Q: What does GGA-PBEsol give for orthorhombic AgAu<sub>2</sub>Cu [Immm]?
A: The electrical resistivity at 300 K is 2.9 micro-ohm cm.

Q: What does PET-OMat-S (machine-learned potential) give for Sr3CuAg2As3 [R32] (at 6 GPa)?
A: The average volume per atom is 22.5 Å³/atom.

Task: estimate the HSE result for monoclinic AuCl<sub>2</sub>INaRb<sub>3</sub> [Pm] (shear strain of +0.75% between the [100] and [010] directions) (remark: doubtful: the cell may not be fully relaxed).
Answer: avg. NN distance r<sub>NN</sub> 3.216 Å

Q: What does mBEEF give for cubic H<sub>6</sub>RuSr<sub>2</sub> [Fm-3m] (ε<sub>biax</sub> = +2% in the (001) plane)?
A: The average volume per atom is 12.9 Å³/atom.
Experimentally, unstrained H6RuSr2 (Fm-3m) has a volume of 12.19 Å³/atom (diffraction).

Task: estimate the r2SCAN+D3(BJ) result for berndtite (tin disulfide) [P-3m1] (ε<sub>biax</sub> = +0.8% in the (10-10) plane).
Answer: minimum optical phonon frequency ω<sub>min</sub> at the Γ point (imaginary modes negative) 204.4 cm^-1

Task: estimate the optB88-vdW result for rhombohedral BaNa<sub>4</sub>P<sub>2</sub> [R-3m].
Answer: average volume per atom 25.2 Å³/atom

Task: estimate the HSE result for In2AsP [Cm].
Answer: calculated energy band gap 0.89 eV

Task: estimate the rev-vdW-DF2 result for orthorhombic GeS<sub>2</sub>Se<sub>2</sub>Si [Imma] (remark: doubtful: it includes the strain energy of another functional's geometry).
Answer: enthalpy of mixing ΔH<sub>mix</sub> from the Cmmm end members SiSSe and GeSSe 0.570 meV/atom